Computed values

formula & space group & case & theory & result & observed \\
\hline
Ce₂NiRh₃(202̄5) slab & R3̄m & - & r2SCAN & vacuum work function 3.10 eV & - \\
BiTe₃Y & R3m & - & r2SCAN+D4 & K0 27 GPa & - \\
AgAlSe₄Sn & I4̄ & - & r2SCAN & lowest antisite pair formation energy 0.25 eV & - \\
InSbTe & Pnma & - & r2SCAN+rVV10 & density 6.03 g/cm3; formation energy ΔEcp relative to the most competing phases -5 meV atom⁻¹; atomization energy per atom 2.95 eV per atom & - \\
PtSi₂Zr₂ & Immm & - & r2SCAN & K0 175 GPa & - \\
ordered AlSb₀.₁₂₅As₀.₈₇₅ & F4̄3m & substitutional tin impurity at the antimony site & r2SCAN, against HSE06's band edges & acceptor transition level relative to the valence band maximum 0.81 eV; trap depth of the deepest defect level, relative to the nearest band edge 0.81 eV & - \\
Mn5Co6Si & Immm & (123) surface & r2SCAN & surface energy 2.45 J/m2 & - \\
ScRh4Si2 & Pnma & (010) surface & r2SCAN & surface energy 2.03 J/m2 & - \\
MgZnO2 & Pmc21 & - & HSE06 & theoretical energy band gap 3.84 eV & MgZnO2 (alloy, P63mc): band gap 4.5 eV (film) \\
Cu₂HgSSnTe₃(001) slab & Cm & - & r2SCAN+rVV10 & surface energy 0.43 J/m2 & - \\
Al₆CoFe₅ & P2/m & - & r2SCAN, from the Fermi surface & mean free-carrier plasma frequency ωpl 2.27 eV & - \\
AsTe(100) slab & Fm3̄m & - & r2SCAN & vacuum work function 4.35 eV & - \\